| crystal | space group | system | method | bulk modulus [GPa] | expt. |
|---|---|---|---|---|---|
| WNbMo2 | P2/m, monoclinic | - | MACE-MPA-0 (machine-learned potential) | 302 | - |
| digallium triselenide | R-3c, rhombohedral | - | PET-OMAD-S (machine-learned potential) | 72 | Ga2Se3 (Cc): bulk modulus = 51 GPa (powder, high-pressure X-ray diffraction) |
| ZrMoSi2 | R-3m, rhombohedral | same cell size and shape as ZrTaSi2 | PBEsol | 125 | - |
| rock-salt SnSb | Fm-3m | - | PBEsol | 59 | - |
| cubic zinc(II) selenide | - | ε_biax = -2% in the (001) plane | PBEsol | 71 | unstrained ZnSe (F-43m): bulk modulus = 62.4 GPa |
| B2 CaCd | Pm-3m | - | r²SCAN | 35 | - |
| yttrium orthotantalate | I41/amd, tetragonal | - | PBE | 127 | - |
| matlockite-type BaFCl | P4/nmm | - | PET-OMAD-S (machine-learned potential) | 45 | bulk modulus = 62 GPa |
| Sr4Te3Se | Pm-3m | - | PBEsol | 37 | - |
| fluorite-type PtGa2 | Fm-3m, cubic | same cell size and shape as AuGa2 | revPBE | 55 | - |
| TaNb3 | P4/mmm | - | PBEsol | 189 | - |
| Ru5Ir | R32 | - | SevenNet-l3i5 (machine-learned potential) | 317 | - |